rock salt silver(I) chloride (No. 225) | vdW-DF-cx | polycrystalline shear modulus G: 7.36 GPa | polycrystalline elastic modulus E: 21.1 GPa | ν (polycrystalline): 0.434 | c11: 77.2 GPa | c12: 41.6 GPa | c13: 41.6 GPa [experiment: shear modulus 7.099 GPa (face centered cubic), Young's modulus 20 GPa, Poisson's ratio 0.41 (cerargyrite), C11 60.1 GPa (single crystal, 293 K, ultrasonic), C12 36.2 GPa (NaCl type, single crystal, 298 K)]
W5B21 (P63/m) | r²SCAN | polycrystalline shear modulus G: 257 GPa
CoP (Pnma) | OFR2 | polycrystalline shear modulus G: 118 GPa | polycrystalline elastic modulus E: 296 GPa | ν (polycrystalline): 0.257 | c11: 369 GPa | c12: 138 GPa | c13: 125 GPa
EuMnO3 (Pnma) | revPBE+D3 | polycrystalline shear modulus G: 70.6 GPa | polycrystalline elastic modulus E: 184 GPa | ν (polycrystalline): 0.306 | c11: 228 GPa | c12: 106 GPa | c13: 108 GPa
211 MAX phase AlTa2C | rVV10 | polycrystalline shear modulus G: 120 GPa | polycrystalline elastic modulus E: 298 GPa | ν (polycrystalline): 0.243 | c11: 330 GPa | c12: 119 GPa | c13: 129 GPa [experiment: shear modulus 121 GPa (211 MAX phase), Young's modulus 292 GPa (211 MAX phase), Poisson's ratio 0.2 (211 MAX phase)]
rutile FeF2 (P42/mnm) | BEEF-vdW | polycrystalline shear modulus G: 31.6 GPa | polycrystalline elastic modulus E: 84.7 GPa | ν (polycrystalline): 0.339 | c11: 108 GPa | c12: 78.0 GPa | c13: 70.5 GPa [experiment: C11 126.5 GPa (1.5 K), C12 92.75 GPa (298 K), C13 88.81 GPa (298 K)]
CeAl2 (Fd-3m) | optB88-vdW | polycrystalline shear modulus G: 44.1 GPa | polycrystalline elastic modulus E: 109 GPa | ν (polycrystalline): 0.239 | c11: 143 GPa | c12: 33.4 GPa | c13: 33.4 GPa [experiment: Poisson's ratio 0.168]
B1 sodium fluoride | BLYP | polycrystalline shear modulus G: 29.5 GPa | polycrystalline elastic modulus E: 72.5 GPa | ν (polycrystalline): 0.228 | c11: 88.4 GPa | c12: 22.4 GPa | c13: 22.4 GPa [experiment: shear modulus 31.4 GPa (298 K, ultrasonic pulse superposition), Young's modulus 76 GPa, Poisson's ratio 0.24, C11 97 GPa (NaCl type, single crystal, 300 K), C12 24.2 GPa (single crystal)]
tetragonal calcium tungsten oxide | AM05 | polycrystalline shear modulus G: 31.7 GPa | polycrystalline elastic modulus E: 83.5 GPa | ν (polycrystalline): 0.316 | c11: 136 GPa | c12: 59.1 GPa | c13: 43.6 GPa [experiment: shear modulus 37.23 GPa (tetragonal, 293 K, Hill average of measured adiabatic single-crystal elastic constants), Young's modulus 96 GPa, Poisson's ratio 0.299 (tetragonal, 293 K, Hill average of measured adiabatic single-crystal elastic constants), C11 143.87 GPa (single crystal), C12 63.501 GPa (single crystal), C13 56.17 GPa (300 K, ultrasound velocities)]
CaB3O3(OH)5·4H2O (No. 14) | AM05 (remark: it relaxed far from the starting structure) | polycrystalline shear modulus G: 19.6 GPa | polycrystalline elastic modulus E: 48.5 GPa | ν (polycrystalline): 0.234 | c11: 67.7 GPa | c12: 15.7 GPa | c13: 16.2 GPa
α-strontium orthophosphate | vdW-DF3-opt2 | polycrystalline shear modulus G: 50.4 GPa | polycrystalline elastic modulus E: 129 GPa | ν (polycrystalline): 0.278 | c11: 158 GPa | c12: 63.7 GPa | c13: 55.9 GPa
hcp gadolinium metal | optB88-vdW | polycrystalline shear modulus G: 22.5 GPa | polycrystalline elastic modulus E: 56.2 GPa | ν (polycrystalline): 0.246 | c11: 70.8 GPa | c12: 25.2 GPa | c13: 16.8 GPa [experiment: shear modulus 22.2 GPa (polycrystal, 300 K, ultrasonic pulse), Young's modulus 55.8 GPa (hcp), Poisson's ratio 0.259 (polycrystal, 295 K), C11 67.83 GPa (single crystal, 300 K), C12 25.59 GPa (single crystal, 300 K), C13 20.7 GPa (single crystal)]
chromium(III) oxide chloride (No. 59) | r2SCAN+D4 | polycrystalline shear modulus G: 33.7 GPa | polycrystalline elastic modulus E: 81.8 GPa | ν (polycrystalline): 0.212 | c11: 192 GPa | c12: 34.8 GPa | c13: 14.1 GPa
α-zirconium | vdW-DF-cx | polycrystalline shear modulus G: 33.1 GPa | polycrystalline elastic modulus E: 89.5 GPa | ν (polycrystalline): 0.351 | c11: 151 GPa | c12: 68.8 GPa | c13: 72.2 GPa [experiment: shear modulus 35.9 GPa, Young's modulus 99 GPa (α (hcp)), Poisson's ratio 0.331 (sound velocities), C11 143.4 GPa (hcp, single crystal, 298 K), C12 72.8 GPa (hcp, single crystal, 298 K), C13 67 GPa (experimental value quoted from Landolt-Börnstein)]
benitoite-type TiBaSi3O9 | LDA | polycrystalline shear modulus G: 60.0 GPa | polycrystalline elastic modulus E: 155 GPa | ν (polycrystalline): 0.294 | c11: 197 GPa | c12: 74.7 GPa | c13: 90.9 GPa
zirconium dodecaboride (No. 225) | r²SCAN | polycrystalline shear modulus G: 217 GPa | polycrystalline elastic modulus E: 500 GPa | ν (polycrystalline): 0.152 | c11: 450 GPa | c12: 134 GPa | c13: 134 GPa [experiment: C11 443 GPa (low-temperature measurement), C12 129 GPa (low-temperature measurement)]
scheelite-type hafnium germanate | RPBE | polycrystalline shear modulus G: 81.5 GPa | polycrystalline elastic modulus E: 214 GPa | ν (polycrystalline): 0.315 | c11: 377 GPa | c12: 153 GPa | c13: 115 GPa
BaV6O11 (P63/mmc) | PBE+D3 | polycrystalline shear modulus G: 88.0 GPa | polycrystalline elastic modulus E: 228 GPa | ν (polycrystalline): 0.295
pyrite iron disulphide (No. 205) | r2SCAN+D3 | polycrystalline shear modulus G: 151 GPa | polycrystalline elastic modulus E: 346 GPa | ν (polycrystalline): 0.145 | c11: 426 GPa | c12: 30.6 GPa | c13: 30.6 GPa [experiment: shear modulus 125.7 GPa (pyrite, single crystal, 298 K), Young's modulus 286.8 GPa (pyrite, 298 K, average value), Poisson's ratio 0.15 (pyrite), C11 379.4 GPa (pyrite, single crystal, 298 K), C12 32 GPa (single crystal, x-ray thermal diffuse scattering)]
rutile-type manganese difluoride | PBE+D3 (remark: D3 may have made this false) | polycrystalline shear modulus G: 26.7 GPa | polycrystalline elastic modulus E: 72.9 GPa | ν (polycrystalline): 0.364 | c11: 101 GPa | c12: 82.8 GPa | c13: 73.4 GPa [experiment: shear modulus 30.8 GPa (rutile, 298 K, Hill average from single-crystal elastic constants, ultrasonic pulse), Poisson's ratio 0.343 (rutile, 298 K, Hill average from single-crystal elastic constants, resonance), C11 100.2 GPa (rutile, single crystal, resonance frequency), C12 79.7 GPa (295 K, average of earlier room-temperature measurements), C13 71 GPa (rutile, single crystal, resonance frequency)]
NbSe3 (P21/m) | r2SCAN+D4 | polycrystalline shear modulus G: 24.7 GPa | polycrystalline elastic modulus E: 61.7 GPa | ν (polycrystalline): 0.247 | c11: 48.4 GPa | c12: 15.6 GPa | c13: 22.6 GPa [experiment: Young's modulus 250 GPa (298 K, along chain axis, vibrating reed)]
perovskite TiYO3 | LDA | polycrystalline shear modulus G: 86.1 GPa | polycrystalline elastic modulus E: 228 GPa | ν (polycrystalline): 0.323 | c11: 346 GPa | c12: 154 GPa | c13: 188 GPa
NaLiHSiB3O8 (P21/c) | r2SCAN+rVV10 | polycrystalline shear modulus G: 38.3 GPa | polycrystalline elastic modulus E: 94.8 GPa | ν (polycrystalline): 0.239 | c11: 129 GPa | c12: 31.2 GPa | c13: 13.4 GPa
potassium lead chloride (No. 14) | vdW-DF2 | polycrystalline shear modulus G: 10.6 GPa | polycrystalline elastic modulus E: 27.5 GPa | ν (polycrystalline): 0.301 | c11: 39.3 GPa | c12: 16.5 GPa | c13: 19.1 GPa [experiment: shear modulus 11.1 GPa (G55, approximate), Young's modulus 29.9 GPa (E1, approximate)]